When sulvanite-type copper tantalum selenide is calculated with r2SCAN, the atomic volume is 22.8 Å^3/atom.

When α-europium(II) metaborate is calculated with r2SCAN, the atomic volume is 12.2 Å^3/atom. In the lab, it shows a volume of 12.34 Å³/atom (diffraction).

We ran r2SCAN+D4 on IrAsI (P-3m1) and found that its theoretical bandgap energy is 0.52 eV.

When KNa2VO4 (Cmcm) is calculated with HSE06, the theoretical minimum direct band gap is 5.60 eV.

When schafarzikite (FeSb2O4) is calculated with r2SCAN+rVV10, the total magnetic moment per atom is 0.00 Bohr magnetons per atom.

When lithium orthosilicate (P-42_1c) is calculated with HSE06, the theoretical bandgap energy is 7.12 eV.

When CuNi(OH)2F2 (Fdd2) is calculated with r2SCAN, the crystallographic density D_x is 4.63 g/cm³, the E_compound − E_competing phases is 8 meV atom⁻¹ and the cohesive energy is 4.02 eV per atom.

When Mg2Mn2Fe6As5 (P4) is calculated with r2SCAN, the formation energy is -0.27 eV per atom.

We ran r2SCAN on Co3InPbSn (P6/mmm) and found that its formation energy is 0.16 eV per atom.

When Na2(N3)F (C2/c) is calculated with HSE06, the theoretical minimum direct band gap is 5.85 eV.

When RbHoF4 (P6/mmm) is calculated with r2SCAN+rVV10 (remark: 4f levels left out), the theoretical minimum direct band gap is 6.97 eV.

We ran r2SCAN on CsMo3S3 (P6_3/m) and found that its atomic volume is 24.3 Å^3/atom.

When TlAuTe (P4/nmm) is calculated with r2SCAN, the total magnetic moment per atom is 0.00 Bohr magnetons per atom.

When MnV3(OH)12 (Pc) is calculated with r2SCAN+U+rVV10, the theoretical bandgap energy is 0.96 eV.

We ran r2SCAN on La2Fe2Ga2C (C2/m) and found that its crystallographic density D_x is 6.65 g/cm³, its E_compound − E_competing phases is 81 meV atom⁻¹, its cohesive energy is 4.72 eV per atom and its density of states at the Fermi level is 0.25 per eV per atom.

When Rb2PdI5 (C2/m) is calculated with r2SCAN+rVV10, the formation energy is -0.96 eV per atom.